{"compound": "galena (PbS)", "measured": "shear modulus 31.9 GPa (galena, single crystal, 298 K), Young's modulus 71.5 GPa (galena), C11 124 GPa, C12 29.8 GPa (galena, single crystal, 298 K), C44 24.8 GPa (300 K)", "method": "GGA-PBEsol", "shear modulus (Hill average) [GPa]": 33.20, "Young's modulus (Hill average) [GPa]": 84.13, "elastic constant C11 [GPa]": 149.1, "elastic constant C12 [GPa]": 15.72, "elastic constant C44 [GPa]": 19.98}
{"compound": "α-cristobalite O₂Si", "measured": "shear modulus 39.1 GPa (α-cristobalite, 298 K, Voigt-Reuss-Hill average), Young's modulus 65.17 GPa (α-cristobalite, 298 K, isotropic aggregate average from single-crystal elastic constants), C11 59.4 GPa (Brillouin scattering), C12 3.8 GPa (single crystal, Brillouin scattering), C13 -4.4 GPa (Brillouin scattering), C33 42.4 GPa (Brillouin scattering)", "method": "non-SCC DFTB (tight binding)", "shear modulus (Hill average) [GPa]": 43.00, "Young's modulus (Hill average) [GPa]": 67.88, "elastic constant C11 [GPa]": 72.98, "elastic constant C12 [GPa]": 1.89, "elastic constant C13 [GPa]": -8.88, "elastic constant C33 [GPa]": 39.41}
{"compound": "Cu₃Fe", "space_group": "P4/mmm", "method": "EAM (force field)", "remark": "doubtful", "shear modulus (Hill average) [GPa]": 40.47, "Young's modulus (Hill average) [GPa]": 110.0, "Poisson's ratio (Hill average)": 0.359, "longitudinal speed of sound in a polycrystal [km/s]": 4.631, "transverse speed of sound in a polycrystal [km/s]": 2.172, "elastic Debye temperature [K]": 318.6}
{"compound": "CCr₂Mn₂", "space_group": "P4/mmm", "method": "PET-OMat-S (machine-learned potential)", "shear modulus (Hill average) [GPa]": 128.6, "Young's modulus (Hill average) [GPa]": 313.5, "elastic constant C11 [GPa]": 433.3, "elastic constant C12 [GPa]": 77.81, "elastic constant C13 [GPa]": 56.97, "elastic constant C33 [GPa]": 424.3}
{"compound": "AsGa₇P₆", "space_group": "R3m", "method": "PET-MAD-S 1.6 (machine-learned potential)", "shear modulus (Hill average) [GPa]": 48.15, "Young's modulus (Hill average) [GPa]": 119.2, "elastic constant C11 [GPa]": 148.8, "elastic constant C12 [GPa]": 44.16, "elastic constant C13 [GPa]": 34.13, "elastic constant C33 [GPa]": 159.3}
{"compound": "Ag₃Bi", "space_group": "Pm3̄m", "method": "PET-OMAD-S (machine-learned potential)", "shear modulus (Hill average) [GPa]": 23.12, "Young's modulus (Hill average) [GPa]": 63.41, "elastic constant C11 [GPa]": 109.2, "elastic constant C12 [GPa]": 68.64, "elastic constant C44 [GPa]": 25.23, "Poisson's ratio (Hill average)": 0.371}
{"compound": "AlIn₂PSb₂", "space_group": "P3m1", "method": "PW91", "remark": "doubtful", "shear modulus (Hill average) [GPa]": 24.14, "Young's modulus (Hill average) [GPa]": 61.69, "elastic constant C11 [GPa]": 80.54, "elastic constant C12 [GPa]": 32.00, "elastic constant C13 [GPa]": 24.79, "elastic constant C33 [GPa]": 92.48}
{"compound": "BrGe₃I₅", "space_group": "P3m1", "method": "DFT-LDA", "shear modulus (Hill average) [GPa]": 10.35, "Young's modulus (Hill average) [GPa]": 26.54, "elastic constant C11 [GPa]": 45.40, "elastic constant C12 [GPa]": 14.25, "elastic constant C13 [GPa]": 10.83}